## Sc5PSe4 (I4/m, tetragonal), iodine replacing selenium (ISe), 1 in 12
DFT-HSE06 results
D(E) averaged from about 0.4 eV below to about 0.4 eV above E_F: 0.318 states/eV per atom

## AuCuIn4 (P4/mmm), (101) surface, 7.4 Å film
DFT-r2SCAN results
mean NN distance: 2.745 Å
film thickness measured between the outermost atomic centers: 5.546 Å
shortest interatomic distance: 2.722 Å

## NbMoS2Se2 (C2/m, monoclinic), nanosheet, 2 layers
DFT (LDA) results
D(E) averaged from about 0.2 eV below to about 0.2 eV above E_F: 0.571 states/eV per atom

## Ru2Ge3 (I4/mmm, tetragonal)
DFT-PBEsol results
mean atomic volume: 14.3 A^3/atom
expt.: Ru2Ge3 (Pbcn): volume = 14.68 Å³/atom (diffraction)

## Ba2CuZn (Amm2, orthorhombic), (010) facet, 14.0 Å film
DFT-PBEsol results
D(E) averaged from about 0.2 eV below to about 0.2 eV above E_F: 0.842 states/eV per atom

## Ba6Pt2Au (P-31m), (10-10) surface, 20.5 Å film
r2SCAN+rVV10+SOC results
remark: doubtful: it includes the strain energy of another functional's geometry
E_surf: 0.63 J/m²

## ordered Si0.5Ge0.1875Sn0.3125 (P1, triclinic), neutral germanium vacancy defect (VGe) (next to 1 Si and 3 Sn), 32-atom cell, from the pure elements
SevenNet-l3i5 (machine-learned potential) results
formation energy E_f: 1.13 eV

## Cs4CdHgTe4 (I222)
DFT-HSE06 results
mean nearest-neighbour (NN) distance of mercury for a coordination number of 4: 2.900 Å

## BaSc2HfO6 (Pmc2_1, orthorhombic)
DFT-PBEsol results
G_Hill: 76.58 GPa
polycrystalline Young's modulus (Hill): 199.0 GPa
ν (Hill average): 0.299

## SrNi2Ge2 (I4/mmm), (101) surface, 11.5 Å film
r2SCAN+rVV10 results
calculated band gap: 0.00 eV
expt.: bulk SrNi2Ge2 (ThCr2Si2 type, I4/mmm): band gap = 0 eV (a metal, no gap)

## 1T-VS2, tin replacing vanadium (Sn_V), 1 in 9
r2SCAN+D3(BJ) results
D(E) averaged from about 0.4 eV below to about 0.4 eV above E_F: 0.382 states/eV per atom
spin polarization around the Fermi energy: 69.32 %
highest spin moment of any atom: 1.535 μ_B

## Ir (R-3m, rhombohedral)
DFT-HSE06 results
calculated band gap: 0.00 eV
expt.: Ir (fcc, Fm-3m): band gap = 0 eV (a metal, no gap)

## RbBaBr3 (Pmmn, orthorhombic)
MACE-MPA-0 (machine-learned potential) results
mean atomic volume: 42.1 A^3/atom

## RuTlF6 (R-3m, rhombohedral)
r2SCAN+SOC results
magnetization M: 0.37 μ_B/atom

## Hf3Cu2Zn3 (P-62m, hexagonal), neutral copper vacancy defect (VCu), 24-atom cell, from the pure elements
DFT-HSE06 results
remark: doubtful: it includes the strain energy of another functional's geometry
formation energy E_f: 0.79 eV

## WRuNi2 (P4/mmm, tetragonal)
DFT-HSE06 results
D(E) averaged from about 0.4 eV below to about 0.4 eV above E_F: 0.509 states/eV per atom
G_Hill: 137.9 GPa
polycrystalline Young's modulus (Hill): 357.8 GPa
C11: 434.1 GPa
C12: 269.8 GPa
C13: 210.7 GPa